Task: estimate the rev-vdW-DF2 result for a 2D slab of BN (No. 187) (number of layers: 3).
Answer: theoretical band gap 4.39 eV
Experiment gives BN (P-6m2) an optical gap of 5.83 eV (film, 1 layer, UV-vis absorption).

Task: estimate the MS2 result for Ga4AlP4As (No. 8).
Answer: theoretical band gap 1.80 eV

Task: estimate the HSEsol result for the (010) surface of TaVO5 (P21/m) (7.5 Å film).
Answer: theoretical band gap 3.15 eV

Task: estimate the revPBE result for a (100) film of TiSi (about 11 Å thick, with Nb for the outermost Ti).
Answer: theoretical band gap 0.00 eV

Task: estimate the r2SCAN result for Sn3Se2Te (No. 164).
Answer: theoretical band gap 0.00 eV

Q: What does HSE06 give for a sheet of Cr2I2ClBr3?
A: The theoretical band gap is 2.59 eV.

Task: estimate the LDA result for MoRu (No. 221).
Answer: theoretical band gap 0.00 eV
Measurements on Mo0.5Ru0.5 (alloy) find a band gap of 0 eV (a metal, no gap).

Q: What does HSE06@PBE give for a (110)-oriented surface of chalcopyrite MgSnAs2 (No. 122) (10.8 Å thick)?
A: The theoretical band gap is 1.40 eV.

Task: estimate the r2SCAN+SOC result for the (10-10) surface of TiTaN2 (P-3m1) (5.1 Å film).
Answer: theoretical band gap 0.00 eV

Task: estimate the HSE06@PBE result for a (11-20)-oriented surface of ZnHfSb2 (No. 160) (4.5 Å thick).
Answer: theoretical band gap 1.19 eV

Q: What does PBE give for a (11-20)-oriented surface of TaNbC2 (No. 187) (4.5 Å thick)?
A: The theoretical band gap is 0.00 eV.

Q: What does SCAN give for zinc-blende GaP (F-43m)?
A: The theoretical band gap is 1.83 eV.
Experiment gives it a band gap of 2.3 eV (zincblende, 300 K).

Task: estimate the HSE06@PBE result for SnGe2C3 (No. 44).
Answer: theoretical band gap 2.10 eV

Q: What does PBEsol give for the (11-20) surface of wurtzite HgSe (P63mc) (6.5 Å film)?
A: The theoretical band gap is 1.08 eV.
Experimentally, bulk HgSe (F-43m) has a band gap of 0.0 eV (zero-gap material).

Q: What does PBE give for a (001)-oriented surface of rock-salt ZrN (11.4 Å thick)?
A: The theoretical band gap is 0.00 eV.
Experimentally, bulk ZrN (Fm-3m) has a band gap of 0 eV (a metal, no gap).

Task: estimate the LDA result for perovskite KNiF3.
Answer: theoretical band gap 0.18 eV
Experiment gives KNiF3 (Pm-3m) a band gap of 6.2 eV (cubic perovskite, approximate value).

Q: What does PW91 give for rock-salt LiCl?
A: The theoretical band gap is 6.28 eV.
In the lab, it shows a band gap of 9.4 eV (NaCl structure).

Task: estimate the PBE0@PBE result for a (100)-oriented surface of CdSn2O3 (No. 12) (13.7 Å thick).
Answer: theoretical band gap 2.68 eV

Task: estimate the PBEsol result for a (110)-oriented surface of CsCl-type RhIn (No. 221) (9.0 Å thick).
Answer: theoretical band gap 0.00 eV

Task: estimate the TASK result for Li4ClF3 (No. 221).
Answer: theoretical band gap 11.02 eV

Q: What does HSE06@PBE give for the (110) surface of MgHfN2 (I-42d) (5.1 Å film)?
A: The theoretical band gap is 2.24 eV.

Task: estimate the HSE06 result for a (10-10)-oriented surface of 4H-SiC (hydrogen-terminated film, 5.4 Å thick).
Answer: theoretical band gap 4.22 eV
In the lab, bulk SiC (4H polytype, P63mc) shows a band gap of 3.26 eV.

Q: What does B3LYP give for a (001)-oriented surface of wulfenite (PbMoO4) (6.0 Å thick)?
A: The theoretical band gap is 4.66 eV.

Task: estimate the HSE06@PBE result for a (11-20)-oriented surface of Cd2ZnSTe2 (No. 156) (8.6 Å thick).
Answer: theoretical band gap 2.26 eV